Compound, Symmetry, Functional, Result, lab value
CrSbO4, No. 109, r2SCAN+U, minimum splitting between the top two valence bands near the VBM 0.31 eV; hole effective mass in the lightest direction 2.66 m0; largest principal effective mass of holes 4.24 m0; energy separation to the next band at the valence band maximum 0.36 eV, -
CuLi5I3Br3, No. 157, r2SCAN+D4, minimum splitting between the top two valence bands near the VBM 0.00 eV; hole effective mass in the lightest direction 2.33 m0; energy separation to the next band at the valence band maximum 0.00 eV, -
tungstenite (WS2), No. 194, r2SCAN+D4, minimum splitting between the top two valence bands near the VBM 0.62 eV; hole effective mass in the lightest direction 0.65 m0; largest principal effective mass of holes 0.75 m0; energy separation to the next band at the valence band maximum 1.12 eV; average in-plane hole effective mass 0.65 m0, "WS2 (single layer, P63/mmc): hole mass 0.4 m_e (monolayer, film, 110 K, ARPES)"
Ga2S3, No. 166, r2SCAN+D4, minimum splitting between the top two valence bands near the VBM 0.05 eV; hole effective mass in the lightest direction 0.38 m0; largest principal effective mass of holes 2.68 m0; energy separation to the next band at the valence band maximum 0.63 eV; average in-plane hole effective mass 2.68 m0, -